First-principles data

Compound & Space group & Case & Theory & Remark & Result & observed \\
\hline
La$_{2}$RuAlO$_{6}$ & P4/mmm & - & MACE-MPA-0 (machine-learned potential) & - & C$_{44}$ 42.72 GPa; Poisson's ratio from the Hill-averaged bulk and shear moduli 0.356; polycrystalline longitudinal elastic wave velocity v$_{l}$ 6.495 km s⁻¹; isotropic aggregate V$_{S}$ 3.074 km s⁻¹; Debye temperature from elastic constants 451.0 K & - \\
ordered In$_{0.25}$Ga$_{0.75}$Se$_{0.5}$S$_{0.5}$ & P3m1 & - & LDA & - & CBM effective mass 0.12 mₑ & - \\
BiAuPdSn & P3m1 & - & PET-MAD-S 1.6 (machine-learned potential) & - & incompressibility 77 GPa & - \\
AuCuSn$_{2}$ & P$\bar{3}$m1 & - & PET-MAD-S 1.6 (machine-learned potential) & - & VRH shear modulus G 27.75 GPa; Hill-averaged Young's modulus 74.86 GPa; C$_{11}$ 111.8 GPa; C$_{12}$ 71.64 GPa; C$_{13}$ 55.75 GPa; C$_{33}$ 154.8 GPa & - \\
Mn2RuPtAs2 & Pmn21 & - & optB88-vdW & doubtful: it includes the strain energy of another functional's geometry & formation energy from the elements -0.1 eV atom⁻¹ & - \\
ordered AlP$_{0.5}$As$_{0.5}$ & P3m1 & - & PBEsol & - & Debye temperature from elastic constants 434.7 K & - \\
Zr$_{6}$CN$_{5}$ & P2/m & - & PET-OMat-S (machine-learned potential) & - & lowest optical-branch frequency at the BZ center (negative for an imaginary mode) 129.8 1/cm & - \\
Re$_{2}$MoO$_{9}$ & I4/mmm & ordered I4/mmm structure with 67% unlike-atom pairs & PBE & - & average DOS within approximately ±0.4 eV of the Fermi level 0.191 states/eV per atom; energy relative to the P4/mmm ordering -8.062 meV atom⁻¹ & - \\
LiAsSe$_{2}$ & P4/mmm & - & PBEsol & - & computed E$_{gap}$ 0.0 eV & LiAsSe2 (Cc): band gap = 1.06 eV (powder) \\
zinc-blende gallium(III) nitride & F$\bar{4}$3m & - & PET-OMAD-S (machine-learned potential) & - & atomic volume 11 Å^3/atom & GaN (P63mc): volume = 11.52 Å³/atom (diffraction) \\
Cu2O & R-3m & - & PBEsol+D3(BJ) & doubtful: it relaxed to a cell whose proportions differ from the given one's by over 8% & atomic volume 18 Å^3/atom & Cu2O (Pn-3m): volume = 12.97 Å³/atom (diffraction) \\
manganese monoxide & R$\bar{3}$m & uniaxial strain ∥ [11$\bar{2}$0]: -1% & SCAN & - & hole effective mass (harmonic mean over directions) 0.846 mₑ; maximum spin magnetic moment on a single atom 4.433 μB & unstrained MnO (NaCl type, rhombohedrally distorted, R-3m): ordered moment = 4.7 μB (for Mn) \\
1T-hafnium disulphide & - & +1% biaxial strain parallel to (0001) & PBE+D3(BJ) & - & lattice parameter along the a axis 3.634 Å; c-axis length 5.733 Å; ρ$_{calc}$ 6.144 g/cm^3; average nearest-neighbor distance ⟨d$_{NN}$⟩ 2.543 Å; shortest center-to-vertex distance in the S coordination polyhedron 2.543 Å; distance from S to its farthest first-shell neighbor 2.543 Å & unstrained HfS2 (hexagonal, P-3m1): a = 3.64, c = 5.84 Å, density = 6 g/cm³ \\
CaPbTi$_{2}$O$_{6}$ & Pmm2 & - & AM05+U & doubtful: it relaxed to a cell whose proportions differ from the given one's by over 8% & computed E$_{gap}$ 2.4 eV & - \\
CuAlNBr & I2$_{1}$2$_{1}$2$_{1}$ & (001) plane strained biaxially by +1.6%, remaining dimensions unchanged & PBE & - & computed E$_{gap}$ 0.4 eV & - \\
zirconium orthosilicate & F$\bar{4}$3m & - & PBEsol & - & atomic volume 23 Å^3/atom & ZrSiO4 (I41/amd): volume = 10.94 Å³/atom (diffraction) \\